First-principles data

Ca2Au2Pb (100) (P4/mbm, no. 127), t_film = 11.9 Å; PBEsol+D3(BJ) (remark: doubtful: it includes the strain energy of another functional's geometry); γ_surf 1.37 J/m^2
Sc2F3Br3 (R3, no. 146), isolated sheet, 1-layer; PBE+D3(BJ); cleavage energy 0.18 J/m^2
VAsBr (P3m1), sheet, 1 layer; PBE+D3(BJ) (remark: doubtful); average nearest-neighbour interatomic distance 2.513 Å; distance between the outermost atomic planes 3.195 Å; a-axis length 3.416 Å
r-BN (R3m), sheet, 2 layers; rVV10 (remark: doubtful); EA 1.32 eV; vs observed: BN (cubic, F-43m): electron affinity = -0.3 eV
MnS (R-3m), Sb substituting for Mn, 1 in 14; DFT-PBE; substitutional energy 2.20 eV
GaNbS2Se2 (Pm, no. 6), isolated sheet, 1-layer; DFT (LDA) (remark: doubtful); EA 5.55 eV
MgZnSn2O6 (R3); DFT-PBE; direction-averaged hole mass m_h (harmonic mean) 2.174 m0; Voigt–Reuss–Hill shear modulus 57.90 GPa; modulus of elasticity (Hill average) 152.8 GPa; single-crystal elastic constant C11 268.3 GPa; single-crystal elastic constant C12 121.5 GPa; single-crystal elastic constant C13 77.37 GPa
Ag6BiSbSe6 (R3); DFT-PBE; enthalpy of formation -0.15 eV/atom
Al3GaAs3Sb (Pm, no. 6); DFT-PBEsol; enthalpy of formation -0.31 eV/atom
Ge9Si (R3m, no. 160); DFT-PBEsol; a-axis length 4.004 Å; cell parameter along the c axis 48.97 Å
FeB-type TiSi (100) (Pnma, no. 62), t_film = 9.8 Å; DFT-PBE; average nearest-neighbour interatomic distance 2.462 Å; film thickness measured between the outermost atomic centers 8.154 Å; separation of the closest pair of atoms 2.382 Å
BiI3-type VBr3, isolated sheet, 1-layer; DFT-HSE06; total magnetic moment per atom 0.50 μ_B/atom
Ti2ZrSnO8 (I-4, no. 82); DFT-PBEsol; V/N 10.6 Å^3/atom
Li3As (P6/mmm, no. 191); PET-OMAD-S+D3(BJ) (machine-learned potential); V/N 20.0 Å^3/atom; vs observed: Li3As (P63/mmc): volume = 16.27 Å³/atom (diffraction)
SiO2 (010) (Cc, no. 9), t_film = 13.2 Å; DFT (LDA) (remark: doubtful: it includes the strain energy of another functional's geometry); γ_surf 1.91 J/m^2; vs observed: SiO2 (amorphous): mean surface energy = 0.259 J/m² (296 K, heat of solution)
Co4Mn3WP4 (Pm); DFT-PBE; electronic DOS in a window of about ±0.4 eV centered on the Fermi energy 0.575 states/eV per atom; spin polarization ratio near the Fermi energy -9.46 %; maximum local spin moment 2.917 μ_B; mixing energy relative to CoWP and CoMnP in the Pnma structure 12.21 meV per atom
HfZrTi2S8 (P2, no. 3); WC (remark: doubtful: the gap is so narrow that the bands may be inverted); m_e* 1.37 m0
HfTaNbC3 (P3m1, no. 156), neutral antisite Hf on the Nb sublattice, 24 atoms/cell; DFT (LDA); electronic DOS in a window of about ±0.4 eV centered on the Fermi energy 0.283 states/eV per atom
MgZn4O5 (I-4, no. 82); rigid-ion Morse (force field); incompressibility 145 GPa
alpha′-CoFe, neutral vacant Co site, 32-atom simulation cell, Fe-rich chemical potentials; MACE-MPA-0 (machine-learned potential); defect formation enthalpy ΔH_f 1.74 eV
HfTiO4 (100) (P-42_1m, no. 113), t_film = 4.7 Å; DFT-PBEsol; γ_surf 1.02 J/m^2
B1 LaAs (110), t_film = 6.6 Å; DFT-r2SCAN; γ_surf 1.31 J/m^2
TiMo (010) (Cmmm, no. 65), t_film = 9.3 Å; DFT-PBEsol (remark: doubtful: it includes the strain energy of another functional's geometry); γ_surf 2.49 J/m^2
Cd2SSe (R3m), (11-20) surface, 4.3 Å film; DFT-PBEsol; EA 3.83 eV